DFT (r2SCAN) gives Pt<sub>2</sub>Pd<sub>2</sub>SiGe in No. 129 (superlattice with 2/2 periodicity) a volume of 15.5 Å³/atom.
DFT-PBEsol gives HfZrTiAlN in No. 51 (superlattice with 2/2 periodicity) a volume of 15.7 Å³/atom.
HISS+SOC predicts that Ta4WRu3 in P4/mmm has a volume of 15.8 Å³/atom.
DFT (r2SCAN) predicts that YGe2 in C2/m has a volume of 21.9 Å³/atom.
r2SCAN+rVV10 gives BaLa<sub>2</sub>Fe in No. 160 a volume of 34.9 Å³/atom.
DFT (LDA) predicts that 3R-TaS<sub>2</sub> has a volume of 18.2 Å³/atom. Experimentally, TaS2 (Fmm2) has a volume of 35.06 Å³/atom (diffraction).
MACE-MPA-0 (machine-learned potential) gives MnFeNi<sub>4</sub>GaSi in No. 99 (superlattice with 2/2 periodicity) a volume of 11.7 Å³/atom.
SG4 gives bcc Au a volume of 16.9 Å³/atom. As measured, Au (Fm-3m) has a volume of 16.96 Å³/atom (diffraction).
DFT-PBEsol predicts that Ni<sub>2</sub>PdPtSi<sub>2</sub> in No. 99 (superlattice with 1/1 periodicity) has a volume of 12.5 Å³/atom.
MACE-MPA-0 (machine-learned potential) gives orthorhombic NiGe in Pnma a volume of 13.7 Å³/atom. As measured, NiGe (Pnma) has a volume of 13.40 Å³/atom (diffraction).
MACE-MPA-0 (machine-learned potential) predicts that TiPdNiAl in No. 216 has a volume of 14.0 Å³/atom.
SevenNet-l3i5 (machine-learned potential) gives Fe2CuCo2NiCdGa in Pmm2 (1 + 1 superlattice) a volume of 12.7 Å³/atom.